Simulation summary

A15 V3Pb [Pm-3n] | DFT-PBE | unit cell dimension a 5.020 Å | theoretical density 9.450 g/cm³ | nearest-neighbor distance averaged over all atoms 2.584 Å | minimum distance from V to its nearest neighbors 2.510 Å | longest V–X distance (X = first-shell neighbor) 3.074 Å [expt.: a = 4.937 Å (A15)]
Ge4SSe2Te [Pm] | DFT (LDA) | hole eff. mass (directional harmonic avg.) 0.538 mₑ
Sn2ZnSe3 [P-3m1] | PET-OMAD-S (machine-learned potential) | incompressibility 58 GPa
frankdicksonite (BaF2) | GW (G0W0@PBE) | calculated minimum direct band gap 9.800 eV [expt.: smallest direct gap = 11.0 eV (far-UV reflectance)]
stannite Cu2MnSnS4 | DFT-PBEsol | theoretical density 4.541 g/cm³ | nearest-neighbor distance averaged over all atoms 2.306 Å | unit cell dimension a 5.418 Å | lattice parameter c 10.69 Å | avg. NN distance at the S site (4 neighbors) 2.338 Å [expt.: density = 4.32 g/cm³ (tetragonal, X-ray density), a = 5.548 Å (tetragonal)]
Hf3ZrO8 [P2/m] | MACE-MPA-0 (machine-learned potential) | lowest ω_opt(Γ) (< 0 if imaginary) 79.15 1/cm
ordered Sn0.5Ge0.5O2 [Pmn21], -0.8% equibiaxial strain in (001) | HSE06@PBE | calculated minimum direct band gap 2.477 eV
In2Sb2AlP5 [Cm] | PET-OMat-S (machine-learned potential) (remark: doubtful) | ΔE_f 0.04 eV/atom
GaAlSeS [P3m1], +2.4% biaxial strain in the (0001) plane | DFT-PBEsol | calculated minimum direct band gap 1.056 eV
Co3N4 (cobalt nitride) [Fd-3m] | DFT (LDA) | lowest ω_opt(Γ) (< 0 if imaginary) 79.45 1/cm
Nb2Mo3 [C2/m], -1% uniaxial strain along [100] | DFT (r2SCAN) | atomic volume 16.4 Å3/atom
intermetallic AgBi2 [R-3m], with the lattice vectors of AgIn2 | DFT-PBE | nearest-neighbor distance averaged over all atoms 3.036 Å | avg. NN distance at the Bi site (12 neighbors) 3.274 Å
NbS2I2, freestanding sheet | rSCAN | calculated minimum direct band gap 1.803 eV
CsKFe4As4 [Cmmm] | rSCAN (remark: doubtful: it includes the strain energy of another functional's geometry) | ΔE_f -0.20 eV/atom
SbNbSe4 [Cmmm] | SevenNet-0 (machine-learned potential) | atomic volume 27.9 Å3/atom
ordered In0.75Al0.25N [Pm] | DFT-PBEsol | atomic volume 14.1 Å3/atom
SnS (tin sulfide), freestanding sheet | DFT-PBE | calculated minimum direct band gap 1.368 eV
InGaAl2P3As [Amm2], Amm2-ordered, unlike-pair fraction 50% | PET-MAD-S 1.6 (machine-learned potential) | atomic volume 22.3 Å3/atom
ordered CdS0.5Se0.5 [I212121], +2% equibiaxial strain in (001) | DFT (LDA) | calculated minimum direct band gap 0.364 eV
SnSi5 (tin silicide) [Imm2] | WC (remark: doubtful: it includes the strain energy of another functional's geometry) | ΔE_f 0.07 eV/atom
BiIn2GaSe6 (bismuth indium gallium selenide) [R3], +1.8% [11-20]/[0001] shear strain | DFT-PBE (remark: doubtful: the k-points may have missed a band edge, or a crossing of bands) | calculated electronic band gap 0.69 eV
BaHfO2F2 [R3m] | DFT (r2SCAN) | calculated minimum direct band gap 5.028 eV
TaPtNi2Si4 (tantalum platinum nickel silicide) [Pm] | DFT (LDA) (remark: doubtful: it includes the strain energy of another functional's geometry) | ΔE_f -0.41 eV/atom
ZnSc2PbO6 (zinc scandium lead oxide) [P-6m2] | SevenNet-l3i5 (machine-learned potential) | atomic volume 13.0 Å3/atom
Hf3Si2 (hafnium silicide) [P4/mbm] | PET-OMat-S (machine-learned potential) | atomic volume 18.1 Å3/atom
NbSiC2 [R3m] | PET-OMAD-S (machine-learned potential) | Voigt–Reuss–Hill shear modulus 76.48 GPa | Hill Young's modulus E_H 203.1 GPa | stiffness matrix element C11 332.0 GPa | stiffness matrix element C12 104.7 GPa | stiffness matrix element C13 132.1 GPa | stiffness matrix element C33 370.9 GPa
LiBiTi2O6 [Pmm2], +2.4% uniaxial strain along [100], other dimensions held | DFT-PBE (remark: doubtful) | hole eff. mass (directional harmonic avg.) 1.954 mₑ
Na6CdBr8 [Fm-3m] | PBE+D3 | atomic volume 27.8 Å3/atom
ordered GeS0.25Se1.75, freestanding sheet | DFT (r2SCAN) (remark: doubtful) | N(E) within ~0.2 eV of E_F 0.102 states/eV per atom
K2OsBr6 [Fm-3m], +1% uniaxial strain along [001] | DFT-PBEsol | N(E) within ~0.2 eV of E_F 0.526 states/eV per atom | degree of spin polarisation around E_F -95.36 % | maximum site-projected spin moment 1.394 μB | elastic strain energy 0.119 meV per atom | tension-positive uniaxial stress 0.130 GPa
Co2NiPt2CuAl6 [Pmm2] | DFT-PBEsol | atomic volume 12.7 Å3/atom
Fe3CoB4 (iron cobalt boride) [Pm], uniaxial strain ∥ [010]: +1.5% | PET-OMat-S (machine-learned potential) | atomic volume 7.9 Å3/atom